Simulation summary

## platinum manganese [#51]
MACE-MPA-0 (machine-learned potential) results
remark: not the ground state; without LO-TO splitting
highest zone-center phonon: 225 cm⁻¹

## GaIn3N3Sb [#25]
r²SCAN results
remark: without LO-TO splitting
highest zone-center phonon: 590 cm⁻¹

## HfO3Zn [#161]
MACE-MPA-0 (machine-learned potential) results
remark: doubtful; without LO-TO splitting
highest zone-center phonon: 723 cm⁻¹

## antimony(III) selenide [#11]
r²SCAN results
remark: without LO-TO splitting
highest zone-center phonon: 223 cm⁻¹
experimental value: Sb2Se3 (orthorhombic Pbnm, Pnma): highest zone-centre phonon 213.3 cm⁻¹ (single crystal, Raman spectroscopy)

## As4SbY5 [#71]
SevenNet-l3i5 (machine-learned potential) results
remark: without LO-TO splitting
highest zone-center phonon: 188 cm⁻¹

## Sc2Tl2SSe3 [P3m1]
PBEsol results
remark: without LO-TO splitting
highest zone-center phonon: 310 cm⁻¹

## L12 AgCu3 [Pm-3m]
PBEsol results
remark: without LO-TO splitting
highest zone-center phonon: 232 cm⁻¹

## r-boron nitride [#160], +1% [11-20] uniaxial strain
r2SCAN+rVV10 results
remark: without LO-TO splitting
highest zone-center phonon: 1351 cm⁻¹
experimental value: unstrained BN (rhombohedral, ABC stacking, R3m): highest zone-centre phonon 1366 cm⁻¹ (powder, Raman spectroscopy)

## Ca3MgCu2 [P4/mmm], +0.5% biaxial strain in the (100) plane
HSE06 results
remark: without LO-TO splitting
highest zone-center phonon: 193 cm⁻¹

## O3RaTi [#221]
r²SCAN results
remark: without LO-TO splitting
highest zone-center phonon: 449 cm⁻¹

## KPSn [#160]
MACE-MPA-0 (machine-learned potential) results
remark: without LO-TO splitting
highest zone-center phonon: 274 cm⁻¹

## orthorhombic GeS [Pnma], +4.5% shear strain between [010] and [100]
r2SCAN+rVV10 results
remark: without LO-TO splitting
highest zone-center phonon: 338 cm⁻¹